PET-OMat-S (machine-learned potential) gives Co₂OTe [P3m1, no. 156] (remark: doubtful: it relaxed to a cell whose proportions differ from the given one's by over 8%) a stiffness matrix element C44 of 19.08 GPa, a Poisson's ratio (Voigt–Reuss–Hill average) of 0.380, a vL (polycrystal) of 3.732 km/s, a transverse acoustic velocity vT in polycrystalline form of 1.639 km/s and a Debye temperature derived from elastic moduli of 212.9 K. DFT-PBE predicts that In₂TeS [Ima2, no. 46] (remark: without LO-TO splitting) has a highest Γ-point phonon frequency of 286 1/cm. DFT-PBE predicts that Ta₅ZrC₆ [P3̄m1, no. 164] ((0001) in-plane biaxial strain of -3%) has an electronic DOS in a window of about ±0.4 eV centered on the Fermi energy of 0.298 states/eV per atom, an energy relative to the unstrained structure of 41.14 meV per atom and an average in-plane stress (σxx + σyy)/2 (tensile > 0) of -19.71 GPa. rev-vdW-DF2 gives Ge₈SSe₇ [Cm, no. 8] a ΔHf of -0.27 eV per atom. PET-OMat-S (machine-learned potential) predicts that Al₇Pt₂Nb₃ [Fmmm, no. 69] (remark: without LO-TO splitting) has a highest Γ-point phonon frequency of 360 1/cm. SevenNet-l3i5 (machine-learned potential) gives PbPtSi [F4̄3m, no. 216] a mean atomic volume of 21.9 Å^3/atom. DFT-PBEsol gives monoclinic HfO₂ [P2₁/c, no. 14] a computed smallest valence-to-conduction band gap at the same k-point of 4.046 eV. In experiments on it, the smallest direct gap is 5.61 eV (monoclinic, powder, 300 K, diffuse reflectance). DFT-r2SCAN predicts that ZrHfO₄ [Pc, no. 7] ((001) in-plane biaxial strain of -0.8%) has a directionally averaged hole effective mass (harmonic mean) of 1.922 mₑ, an energy relative to the unstrained structure of 2.217 meV per atom and an average in-plane stress (σxx + σyy)/2 (tensile > 0) of -3.604 GPa. DFT-HSE06 predicts that a two-dimensional crystal of ZnHgBr₄ has a computed smallest valence-to-conduction band gap at the same k-point of 3.187 eV. rev-vdW-DF2 predicts that Bi₂STe₂ [Cm, no. 8] has a mean atomic volume of 31.7 Å^3/atom. Experimentally, Bi2STe2 (R-3m) has a volume of 32.29 Å³/atom (diffraction). DFT-r2SCAN gives GeGa₂Te₄ [R3m, no. 160] (remark: doubtful: it includes the strain energy of another functional's geometry) a ΔHf of -0.18 eV per atom. WC predicts that AlGa₂PAs₂ [P3m1, no. 156] has a computed band gap of 0.97 eV.